{"compound": "CuSeO3", "space_group": "P-1", "system": "at 6 GPa", "method": "PBEsol+SOC", "remark": "not the ground state", "largest local spin magnetic moment μ_spin [μ_B]": 0.575, "largest single-atom μ_orb (magnitude) [μ_B]": 0.058, "expt.": "CuSeO3 (P21/c): ordered moment = 0.73 μB (for Cu, the larger of two copper sites' moments, at 1.5 K, by neutron diffraction, on a powder and a single crystal)"}
{"compound": "CuBi₂F₈", "space_group": "#12", "method": "HSE06", "largest local spin magnetic moment μ_spin [μ_B]": 0.851}